Task: estimate the PBE+D3(BJ) result for SnZrSe4 (P-3m1) ((0001) plane strained biaxially by +2%, remaining dimensions unchanged).
Answer: E_strain 7.636 meV per atom and average in-plane normal stress (+ tensile, − compressive) 2.527 GPa

Q: What does DFT-PBEsol give for AlScSi2O7 (C2)?
A: The average electron effective mass is 1.51 m_e.

Q: What does DFT-PBEsol give for Cu2NiCo (Imm2) (uniaxially strained by +1.5% along [001])?
A: The electronic density of states near the Fermi level (within about 0.2 eV) is 1.088 states/eV per atom, the ⟨vF⟩ is 2.460 10⁵ m/s, the spin polarization ratio near the Fermi energy is -66.40 %, the highest spin magnetic moment among all atomic sites is 1.570 Bohr magnetons, the E_strain is 1.733 meV per atom and the σ (uniaxial, tension positive) is 3.421 GPa.

Task: estimate the DFT (LDA) result for wurtzite zinc telluride (P63mc) (under biaxial strain of +1.5% in the (0001) plane) (remark: doubtful: it includes the strain energy of another functional's geometry).
Answer: E_strain 11.03 meV per atom

Task: estimate the BLYP result for CuAu-ordered InGaSb2 (under 4 GPa).
Answer: V/N 32.3 Å^3/atom

Q: What does DFT-r2SCAN give for simple cubic elemental bismuth?
A: The V/N is 34.5 Å^3/atom.
Experimentally, Bi (R-3m) has a volume of 35.07 Å³/atom (78 K, diffraction).

Task: estimate the SevenNet-0 (machine-learned potential) result for erbium monoarsenide (F-43m).
Answer: V/N 32.7 Å^3/atom
Measurements on ErAs (Fm-3m) find a volume of 23.54 Å³/atom (diffraction).

Q: What does DFT-r2SCAN give for Pb4Se3Te (P4mm)?
A: The hole effective mass (harmonic mean over directions) is 0.169 m_e.

Task: estimate the TPSS result for NiPtCoMn (Pmm2).
Answer: net magnetization 1.54 Bohr magnetons per atom

Q: What does DFT-r2SCAN give for SnVS4 (P3m1)?
A: The highest spin magnetic moment among all atomic sites is 1.288 Bohr magnetons.

Q: What does DFT-PBEsol give for Ga2Rh3La (P6/mmm) ((0001) plane strained biaxially by +2%, remaining dimensions unchanged) (remark: doubtful)?
A: The E_strain is 12.46 meV per atom.

Task: estimate the GW (G₀W₀@PBE) result for lanthanum sesquioxide (P6/mmm) (initialized in the P321 phase).
Answer: theoretical VBM–CBM gap 2.67 eV
In the lab, La2O3 (P-3m1) shows a band gap of 6.0 eV.

Q: What does DFT-PBEsol give for Ba2NF (P-3m1)?
A: The V/N is 21.7 Å^3/atom.

Task: estimate the DFT-PBEsol result for TaZrSiGe (Pmm2) (under biaxial strain of -1% in the (010) plane).
Answer: electronic density of states near the Fermi level (within about 0.2 eV) 0.432 states/eV per atom, E_strain 2.085 meV per atom and average in-plane normal stress (+ tensile, − compressive) -1.819 GPa

Q: What does SevenNet-0 (machine-learned potential) give for Li5Ca (P6/mmm) (remark: without LO-TO splitting)?
A: The highest phonon wavenumber at q = 0 (without LO–TO splitting) is 314 cm^-1.

Task: estimate the PET-OMat-S (machine-learned potential) result for Bi2Sn6AuNi (P2).
Answer: lowest optical-branch frequency at the BZ center (negative for an imaginary mode) 36.83 cm^-1

Task: estimate the DFT-PBE result for Sn2CuAgNi4 (R-3m) (uniaxially strained by +2.25% along [0001]).
Answer: electronic density of states near the Fermi level (within about 0.2 eV) 0.586 states/eV per atom, E_strain 3.842 meV per atom and σ (uniaxial, tension positive) 3.449 GPa

Q: What does DFT-PBEsol give for cubic BiBa2SbO6?
A: The theoretical direct gap Eg,dir is 2.669 eV.

Task: estimate the DFT-PBE result for tungstia (P-421m) (remark: doubtful).
Answer: mean nearest-neighbour distance 1.810 angstrom

Task: estimate the PBE+D3(BJ) result for hafnium(IV) sulfide (P63/mmc).
Answer: relative energy (octahedral 1T polymorph taken as zero) 216.3 meV per atom

Task: estimate the PBE0@PBE result for GeSi5 (I-4m2) (under 1 GPa).
Answer: theoretical direct gap Eg,dir 1.736 eV

Q: What does GW (G₀W₀@PBEsol) give for FeSi-type ruthenium monosilicide (remark: doubtful: the step to a band edge, which was taken from another method's bands, may not hold here)?
A: The theoretical direct gap Eg,dir is 0.549 eV.
As measured, RuSi (P213) has a band gap of 0.31 eV (activated resistivity).

Q: What does rigid-ion Morse (force field) give for SnSc2CoO6 (P-6m2)?
A: The single-crystal elastic constant C11 is 103.0 GPa, the single-crystal elastic constant C12 is 317.3 GPa, the single-crystal elastic constant C13 is 91.46 GPa, the single-crystal elastic constant C33 is 191.9 GPa and the single-crystal elastic constant C44 is 54.23 GPa.

Task: estimate the mBJ result for GeSc2Se2Te2 (I-4m2) (under biaxial strain of +1% in the (001) plane).
Answer: hole effective mass (harmonic mean over directions) 0.251 m_e

Q: What does DFT-r2SCAN give for Zn2SnSeTe2 (Cm)?
A: The theoretical VBM–CBM gap is 0.36 eV.

Q: What does r2SCAN+D3(BJ) give for wurtzite indium monophosphide (P63mc)?
A: The lowest optical-branch frequency at the BZ center (negative for an imaginary mode) is 53.57 cm^-1.

Task: estimate the DFT-r2SCAN result for hcp Cu (P63/mmc).
Answer: electronic density of states near the Fermi level (within about 0.2 eV) 0.311 states/eV per atom

Task: estimate the DFT-PBEsol result for MoSiC2 (P3m1).
Answer: ⟨vF⟩ 3.589 10⁵ m/s, isotropic shear modulus μ (Hill approximation) 101.3 GPa, Young's modulus (Voigt–Reuss–Hill average) 264.2 GPa, single-crystal elastic constant C11 373.4 GPa, single-crystal elastic constant C12 149.1 GPa and single-crystal elastic constant C13 129.8 GPa

Task: estimate the DFT-PBEsol result for orthorhombic sodium borofluoride (strained +2.4% in shear between [010] and [001]) (remark: doubtful).
Answer: hole effective mass (harmonic mean over directions) 6.706 m_e

Task: estimate the DFT-PBE result for CdMg2PAs (P3m1) (under biaxial strain of +2.4% in the (0001) plane).
Answer: cell parameter a 4.347 angstrom, c 6.693 angstrom, mass density 4.046 g/cm^3, mean nearest-neighbour distance 2.715 angstrom, shortest Cd–neighbor distance in the first coordination shell 2.674 angstrom and maximum first-shell bond length around cadmium 2.717 angstrom

Task: estimate the DFT-PBEsol result for TlCd3 (R-3m).
Answer: theoretical VBM–CBM gap 0.00 eV

Q: What does DFT-PBE give for LiAsSe2 (Cc)?
A: The hole effective mass (harmonic mean over directions) is 0.662 m_e.